First-principles data

Formula & Symmetry & Theory & Remark & Formation energy per atom [eV/atom] & measured \\
\hline
Sc6ZnS2 & P-62m & r²SCAN & - & -0.9 & - \\
Cr3Pt12Al & P4/mmm & OFR2 & doubtful: it includes the strain energy of another functional's geometry & -0.4 & - \\
CuIn$_{6}$Sb$_{2}$ & P-62m & revTPSS & doubtful: it includes the strain energy of another functional's geometry & 0.0 & - \\
ordered Sr$_{0.5}$Ca$_{0.5}$WO$_{4}$ & I-4 & TPSS & - & -2.6 & - \\
K$_{2}$Ag & P6/mmm & r²SCAN & - & 0.2 & - \\
Ti$_{4}$FeRh & P4/mmm & PBEsol & - & -0.4 & - \\
TiTaFePt & F-43m & r2SCAN+rVV10 & - & -0.4 & - \\
PdNi$_{2}$Si$_{2}$ & I4/mmm & r²SCAN & - & -0.3 & - \\
CoAl (cobalt aluminide) & P2$_{1}$3 & r²SCAN & - & -0.4 & CoAl (Pm-3m): formation enthalpy = -110 kJ/mol (thermochemical measurement) \\
Cu$_{4}$SnPbS$_{4}$Se$_{2}$ & Cm & PET-MAD-S 1.6 (machine-learned potential) & - & -0.4 & - \\
ordered Ba$_{0.5}$Sr$_{0.5}$Al$_{2}$O$_{4}$ & P1 & MACE-MPA-0 (machine-learned potential) & - & -3.2 & - \\
SnSi$_{8}$C & R3m & PET-OMat-S (machine-learned potential) & - & 0.3 & - \\
Mg$_{2}$PtPd$_{3}$ & Cmmm & r²SCAN & - & -0.6 & - \\
Cs4BeAsP & R3m & r²SCAN & - & -0.5 & - \\
InAl$_{6}$P$_{7}$ & R3m & r²SCAN & - & -0.7 & - \\
ZrNi$_{2}$Cu$_{3}$ & P6/mmm & PET-OMat-S (machine-learned potential) & - & -0.2 & - \\